Computed values

When the neutral v_{O} defect (site 2 of 4) in MgZn7O8 (space group No. 12) (simulation box of 48 atoms) is calculated with HISS, the calculated largest energy gap near the Fermi level is 2.464 eV and the calculated energy separation between the highest filled and lowest empty states is 2.464 eV.

When a neutral H vacancy (6-fold site) in La2PoH4 (space group R-3m) (49-atom cell, from the pure elements) is calculated with r²SCAN+D3(BJ)-ATM, the defect formation energy is 1.10 eV.

When SnGe7 (space group No. 44) is calculated with TPSS, the density of states N(E) averaged over approximately EF ± 0.4 eV is 0.073 states/eV per atom.

We ran DFT-LDA on the neutral v_{Ag} defect (site 2 of 3) in PtAg5 (space group No. 123) (24-atom cell, Pt-rich growth conditions) (remark: doubtful: it includes the strain energy of another functional's geometry) and found that its defect formation energy is 1.49 eV.

When Hf2TiRu6Fe3C3 (space group C2/m) is calculated with vdW-DF2, the density of states N(E) averaged over approximately EF ± 0.4 eV is 0.491 states/eV per atom.

We ran GW (G0W0 from HSE06) on Cu substituting for Mg in MgZn2O3 (space group C2221) (1 in 8) and found that its calculated largest energy gap near the Fermi level is 3.473 eV and its calculated energy separation between the highest filled and lowest empty states is 3.473 eV. Experiment gives MgZn2O3 (alloy, P63mc) a band gap of 3.99 eV (film, optical transmission).

We ran HISS on Ba2Sr3Ca (space group No. 38) and found that its VRH shear modulus G is 5.11 GPa, its VRH-averaged elastic modulus E is 13.17 GPa, its max. Γ phonon freq. (computed cell) is 99.49 cm^-1, its E_mix (ref. Ba5Ca and Sr5Ca, both P-62m) is 8.377 meV/atom, its Poisson's ratio from the Hill-averaged bulk and shear moduli is 0.288 and its polycrystalline longitudinal sound velocity is 2.529 km/s.

We ran r²SCAN on the (11-20) surface of Be2Hf (space group P6/mmm) (5.7 Å film) and found that its specific surface energy is 2.68 J m-2.

When the (10-10) surface of La2RuCo3 (space group P63/mmc) (8.9 Å film) is calculated with PET-OMat-S (machine-learned potential), the specific surface energy is 0.74 J m-2.

We ran PET-MAD-S 1.6 (machine-learned potential) on AuCuIn (space group No. 139) and found that its C44 is 27.77 GPa, its Poisson's ratio from the Hill-averaged bulk and shear moduli is 0.373, its polycrystalline longitudinal sound velocity is 3.366 km/s, its polycrystalline transverse sound velocity is 1.512 km/s and its Debye temperature ΘD from the average sound velocity is 194.6 K.

When Co substituting for Si in Nb5Si3 (space group P63/mcm) (1 in 12) is calculated with optB88-vdW, the density of states N(E) averaged over approximately EF ± 0.4 eV is 0.727 states/eV per atom.

We ran MS-PBEl on a sheet of V3Te2 (space group I4/mmm) (1 layer) and found that its density of states N(E) averaged over approximately EF ± 0.2 eV is 0.690 states/eV per atom.